Computed values

Compound, Symmetry, Case, lab value, Functional, Remark, Result
CaCu2Sn2, C2/m, -, -, HSE, doubtful: it includes the strain energy of another functional's geometry, formation energy -0.34 eV atom⁻¹
W3Pt, Pm-3n, +1% biaxial strain in the (001) plane, -, r²SCAN, -, density of states N(E) averaged over approximately EF ± 0.2 eV 0.888 states/eV per atom; E_strain 6.486 meV per atom; avg. in-plane stress (+ = tension) 6.505 GPa
Cd3MnS3Se, Amm2, -, -, r²SCANh, -, magnetization M 0.62 μB per atom
rhombohedral lanthanum cobaltite, -, "biaxial ε∥ = -1%, (0001) plane", unstrained LaCoO3 (Pm-3m): volume = 11.15 Å³/atom (diffraction), PET-OMat-S (machine-learned potential), -, cell volume per atom 11.3 Å³ per atom
PuGe3, Pm-3m, -, -, LDA, not the ground state, cell volume per atom 17.8 Å³ per atom
CoPd2, Cmcm, -, -, EAM (force field), -, Voigt–Reuss–Hill shear modulus 61.19 GPa; isotropic Young's modulus in the Voigt–Reuss–Hill (VRH) scheme 166.7 GPa; Poisson's ratio (Hill) 0.362; longitudinal acoustic velocity (polycrystalline average) 5.083 km s⁻¹; polycrystalline shear wave velocity 2.361 km s⁻¹; elastic Debye temperature θD 330.8 K
NaAg3HfTe4, P-43m, -, -, r²SCAN, -, direction-averaged hole mass mh (harmonic mean) 0.509 mₑ
Cr3Si-type Mo3Al, -, -, -, SG4, -, density of states N(E) averaged over approximately EF ± 0.2 eV 0.442 states/eV per atom
BaRu2SiP, I4mm, -, -, GGA-PBEsol, -, bulk modulus K 82 GPa
Zr3Pd4Sb2As2, I-42m, -, -, r²SCAN, -, "density ρ 7.626 g/cm3; average distance from each atom to its closest neighbor 2.656 angstrom; lattice parameter a 6.316 angstrom; lattice constant c 11.93 angstrom; ⟨dNN⟩ (Pd site, 7-fold coordination) 2.681 angstrom"
SnS2 (tin disulfide), R-3m, -, "SnS2 (berndtite, P-3m1): band gap = 2.1 eV", r²SCAN+D3(BJ), -, calculated bandgap energy 1.71 eV
Cs2CuAuCl2Br4, I4/mmm, -, -, HSE, -, calculated bandgap energy 1.33 eV